DFT results

## Li₃La (space group #221)
PBE results
mean atomic volume: 27 Å³/atom

## Mo₄SSe₇ (space group #8), uniaxial strain ∥ [010]: +0.8%
GFN1-xTB (tight binding) results
remark: doubtful: it relaxed to a cell whose proportions differ from the given one's by over 8%
mean atomic volume: 20 Å³/atom

## WGeSiO₆ (space group #3), (001) biaxial strain, ε = +2%
PBE results
mean atomic volume: 17 Å³/atom

## InGaSeTe (space group P3m1)
PET-OMAD-S+D3(BJ) (machine-learned potential) results
mean atomic volume: 27 Å³/atom

## vacancy-ordered double perovskite Rb₂SnCl₆, uniaxial strain ∥ [110]: +1.5%
AM05 results
mean atomic volume: 31 Å³/atom
experimental value: unstrained Rb2SnCl6 (Fm-3m): volume = 28.94 Å³/atom (diffraction)

## MnI₂ (space group #164), at a pressure of 2 GPa
rev-vdW-DF2 results
remark: not the ground state
mean atomic volume: 30 Å³/atom

## CoNi₃O₄ (space group #65), uniaxial strain ∥ [001]: +3%
PBE results
mean atomic volume: 10 Å³/atom

## InGaAlSb3 (space group Imm2)
PBEsol results
mean atomic volume: 31 Å³/atom

## fluorite-type PtSn₂ (space group #225)
PBE results
mean atomic volume: 24 Å³/atom
experimental value: volume = 22.19 Å³/atom (diffraction)

## CoNi₃Al₄ (space group #229), (001) biaxial strain, ε = -1%
PBEsol results
mean atomic volume: 12 Å³/atom

## CoAg (space group #187)
PBE results
mean atomic volume: 15 Å³/atom

## zinc-blende SiGe (space group #216)
PET-MAD-S 1.6 (machine-learned potential) results
mean atomic volume: 21 Å³/atom

## CsCl-type RuSi (space group #221)
PBE results
mean atomic volume: 13 Å³/atom

## MgAg₂SiS₄ (space group #31)
r2SCAN+D4 results
mean atomic volume: 21 Å³/atom

## BiSb₃Si₄O₁₄ (space group #166)
PBE results
mean atomic volume: 11 Å³/atom

## Y2GeSiO7 (space group Cm), -1% uniaxial strain along [001]
PBEsol results
mean atomic volume: 13 Å³/atom

## TaWC₂ (space group #187)
PET-OMat-S (machine-learned potential) results
mean atomic volume: 13 Å³/atom

## beta-Sn, uniaxial strain ∥ [110]: -2.4%
PBE results
mean atomic volume: 28 Å³/atom
experimental value: unstrained Sn (I41/amd): volume = 27.06 Å³/atom (298 K, diffraction)

## Sr₂SnPbO₆ (space group #225)
MACE-MPA-0+D3(BJ) (machine-learned potential) results
mean atomic volume: 15 Å³/atom

## Sc₂InAlO₆ (space group #146), ordered, space group R3, 100% unlike pairs
PBE results
mean atomic volume: 11 Å³/atom

## t-ZrO₂, (001) biaxial strain, ε = +1%
vdW-DF-cx results
mean atomic volume: 11 Å³/atom
experimental value: unstrained ZrO2 (P42/nmc): volume = 11.16 Å³/atom (diffraction)

## Pd₂Si (space group #194)
AM05 results
mean atomic volume: 14 Å³/atom
experimental value: Pd2Si (P-62m): volume = 13.94 Å³/atom (diffraction)

## GeSiO₄ (space group #31)
SevenNet-l3i5 (machine-learned potential) results
mean atomic volume: 9 Å³/atom

## Pd₃TeO₆ (space group #146)
r2SCAN results
mean atomic volume: 13 Å³/atom